First-principles data

When SiGe2N4 (space group P21/m) is calculated with PBEsol+D3 (remark: doubtful: it includes the strain energy of another functional's geometry), the heat of formation is -0.53 eV atom⁻¹.

We ran SCAN on a Bi substitutional on Ge (BiGe) in Ge3N4 (space group I-43d) (1 in every 12 substituted) and found that its calculated HOMO-LUMO energy gap ΔE_HL is 0.000 eV.

When the intermetallic TaW(0 1 0) surface (space group Cmmm) (13.9 Å thick film) is calculated with WC, the density of electronic states g(E) within roughly 0.2 eV on either side of the Fermi level is 0.852 states/eV per atom.

When the (100) surface of Al2B3N5 (space group C2) (12.5 Å film) is calculated with PBE, the electron affinity is 2.07 eV.

When the L10 PdPt(1 0 1) surface (space group P4/mmm) (9.0 Å thick film) is calculated with LDA, the calculated bandgap energy is 0.00 eV.

We ran LAK on the (11-20) surface of magnesium phosphide Mg3P2 (space group P-3m1) (10.3 Å thick film) and found that its electron affinity is 3.10 eV.

When a neutral Se-on-Te antisite defect (SeTe) (next to 3 In) in In3GaTe2Se2 (space group P3m1) (32-atom supercell) is calculated with PBE+D3(BJ), the mean outward relaxation of the nearest neighbours around the defect is -0.061 Å and the max. displacement of host atoms is 0.062 Å.

When Au3Y3Se5S (space group R3) is calculated with HSE06, the calculated bandgap energy is 0.65 eV.

When Ti2CN (space group P4/mmm) is calculated with PBEsol, the unit-cell parameter a is 3.003 Å and the unit cell dimension c is 4.251 Å.

We ran LAK on a neutral Al-on-As antisite defect (AlAs) in ordered AlAs0.5P0.5 (space group P-4m2) (32-site supercell, all Δμ = 0 relative to the elemental phases) (remark: doubtful: it includes the strain energy of another functional's geometry) and found that its E_f is 4.15 eV.

When the (100) surface of InAl6 (space group C2/m) (4.7 Å film) is calculated with PBE, the vacuum work function is 3.89 eV.

We ran r2SCAN on the Ga2NAs(11-20) surface (space group R3m) (3.6 Å thick film) and found that its calculated lowest direct band-gap energy E_dir is 2.542 eV.

When a neutral Cu interstitial in Ag2ZnO4 (space group I41/amd) (28-atom cell) is calculated with PBEsol, the max. displacement of host atoms is 2.266 Å.

When a freestanding sheet of α-GeSe (space group Pnma) (thickness 1 layer) is calculated with HSE06@PBE, the calculated bandgap energy is 1.62 eV. When GeSe (Pnma) is measured, the band gap is 1.26 eV (nanostructure, 4 layers, diffuse reflectance).

When a freestanding sheet of WMo2S3Se3 (space group Cm) (2 ML) is calculated with rev-vdW-DF2 (remark: doubtful), the ionization potential is 5.47 eV.

When the (10-10) surface of wurtzite AlAs (space group P63mc) (7.0 Å film) is calculated with LDA, the ionization potential is 5.59 eV. As measured, AlAs (F-43m) has an ionisation energy of 6 eV.

We ran LDA on intermetallic Li5In4 (space group P-3m1) (remark: doubtful: it includes the strain energy of another functional's geometry) and found that its heat of formation is -0.37 eV atom⁻¹.

We ran r2SCAN on a P substitutional on O (PO) (next to 2 Mg and 4 Zn) in ordered Mg0.25Zn0.75O (space group Pm-3m) (1 in every 16 substituted) and found that its avg. dopant–NN distance (6 neighbors) is 2.319 Å and its lattice volume change on a per-atom basis is 5.294 %.

When the B27 TiSi(0 0 1) surface (5.0 Å thick film) is calculated with PBE, the average nearest-neighbor distance is 2.476 Å, the separation of the film's two opposite outermost atomic planes is 4.358 Å and the shortest interatomic contact is 2.390 Å.

When the lithium silver tin arsenide LiAgSnAs2 (space group P-4m2) is calculated with PBE, the calculated bandgap energy is 0.00 eV.

When the rock-salt HfC(1 1 0) surface (4.8 Å thick film) is calculated with PBE, the vacuum work function is 3.58 eV. As measured, HfC (Fm-3m) has a work function of 3.4 eV.

When the indium lead telluride InPbTe2 (space group R-3m) is calculated with PET-OMAD-S (machine-learned potential), the minimum optical phonon frequency ω_min at the Γ point (imaginary modes negative) is 63.50 cm^-1.

When ordered Ga0.75Al0.25Sb (space group Cm) is calculated with PBEsol, the unit-cell parameter a is 14.36 Å, the unit-cell edge length b is 4.337 Å, the unit cell dimension c is 7.498 Å, the mass per unit volume is 5.223 g/cm3, the average nearest-neighbor distance is 2.648 Å and the β (conventional cell) is 100.1 degrees.

When fluorite CdF2 (space group Fm-3m) is calculated with HSE06@PBE, the calculated bandgap energy is 5.31 eV. In the lab, it shows a band gap of 8.0 eV (approximate value).

When a Pb substitutional on Ga (PbGa) in B2 NiGa (space group Pm-3m) (1 in every 16 substituted) is calculated with SevenNet-0 (machine-learned potential), the substitutional energy is 2.00 eV.

When the aluminum scandium gallium nitride AlScGaN3 (space group I4mm) is calculated with PET-OMat-S (machine-learned potential), the V/N is 10.0 Å³/atom.

We ran r2SCAN on a neutral Ge-on-Sn antisite (next to 6 Te) in Sn2GeSeTe2 (space group P3m1) (24-atom cell) and found that its mean outward relaxation of the nearest neighbours around the defect is -0.065 Å and its max. displacement of host atoms is 0.091 Å.

We ran LDA on a Cl substitutional on O (Cl_{O}) (site 1 of 3) in titanium vanadium oxide TiV3O8 (space group Cmmm) (1 in every 16 substituted) and found that its density of electronic states g(E) within roughly 0.4 eV on either side of the Fermi level is 0.518 states/eV per atom, its electron spin polarization in an energy window around E_F is 58.92 %, its net magnetic moment of the simulation cell (spin only) is 6.316 μ_B and its largest on-site spin moment is 0.867 μ_B.

When the neutral In self-interstitial (In_{i}) in scandium indium aluminum arsenide ScInAlAs3 (space group P3m1) (24-atom supercell) is calculated with PW91, the density of electronic states g(E) within roughly 0.4 eV on either side of the Fermi level is 0.299 states/eV per atom.

We ran LDA on a freestanding sheet of GeSb2SeTe3 (space group R3m) (thickness 1 layer) (remark: doubtful: it includes the strain energy of another functional's geometry) and found that its heat of formation is -0.06 eV atom⁻¹.

When a freestanding sheet of niobium tungsten selenide NbWSe4 (space group C2/m) (thickness 1 layer) is calculated with r2SCAN, the density of electronic states g(E) within roughly 0.2 eV on either side of the Fermi level is 0.529 states/eV per atom.

We ran r²SCAN+SOC on a Bi substitutional on Ta (BiTa) (site 2 of 2) in tantalum tungsten nitride TaWN2 (space group Pmm2) (1 in every 6 substituted) (remark: doubtful: it includes the strain energy of another functional's geometry) and found that its substitutional energy is 6.71 eV.